DFT results

When Si5C3 in R3m is calculated with WC, the theoretical energy gap is 0.00 eV.
When PtSn3S8 in R-3m is calculated with r2SCAN meta-GGA, the mean atomic volume is 23.0 Å3/atom.
We ran DFT (PBEsol) on rhombohedral barium metatitanate (biaxially strained by +2.4% in the (0001) plane) (remark: without LO-TO splitting) and found that its top zone-centre optical mode is 511 1/cm. Experimentally, unstrained BaTiO3 (R3m) has a highest zone-centre phonon of 522 cm⁻¹ (single crystal, Raman scattering).
When Be2Zn2TeSe3 in Pm (+1% biaxial strain in the (100) plane) is calculated with r²SCAN+SOC, the mean atomic volume is 21.6 Å3/atom.
When Hg5SSe4 in R3m is calculated with Stillinger-Weber (force field), the VRH shear modulus G is 19.74 GPa, the Young's modulus (Voigt–Reuss–Hill average) is 52.86 GPa, the elastic stiffness coefficient c11 is 83.66 GPa, the elastic stiffness coefficient c12 is 41.85 GPa, the elastic stiffness coefficient c13 is 38.59 GPa and the elastic stiffness coefficient c33 is 86.33 GPa.
We ran PBEsol+DMFT on delafossite PdCoO2 (-0.75% axial strain in the [1-100] direction) and found that its theoretical energy gap is 0.00 eV. In experiments on unstrained PdCoO2 (delafossite, R-3m), the band gap is 0 eV (metallic, no gap).
When TaGaAl2 in I4/mmm is calculated with DFT (PBEsol), the mean atomic volume is 15.5 Å3/atom.
We ran DFT-LDA on Zr3C in C2/m and found that its near-Fermi-level density of states (DOS, window half-width ≈ 0.4 eV) is 0.884 states/eV per atom.
We ran DFT (PBEsol) on copper(II) sulphide in F-43m and found that its mean atomic volume is 16.8 Å3/atom. In experiments on CuS (P63/mmc), the volume is 17.01 Å³/atom (diffraction).
When Li6AsP in P-6m2 is calculated with PBEsol on HSE06 bands + SOC, the direction-averaged μe at 300 K is 237.2 cm2/V·s, the 300 K electron mobility parallel to the basal plane is 214.5 cm2/V·s, the electron mobility (∥ c, 300 K) is 282.6 cm2/V·s, the direction-averaged hole drift mobility at 300 K is 63.31 cm2/V·s, the hole mobility in the ab plane at 300 K is 84.55 cm2/V·s and the μh (∥ c, 300 K) is 20.83 cm2/V·s.
When Ti5In in P-62m (+1% (0001) biaxial strain, out-of-plane dimension fixed) is calculated with r2SCAN meta-GGA, the ⟨dNN⟩ is 2.927 Å, the minimum first-shell distance around Ti is 2.921 Å and the longest Ti–X distance (X = first-shell neighbor) is 2.993 Å.
When B3As2Sb in I-4m2 (biaxially strained by -2% in the (001) plane) is calculated with HSE06 hybrid DFT, the theoretical minimum direct energy gap is 1.677 eV.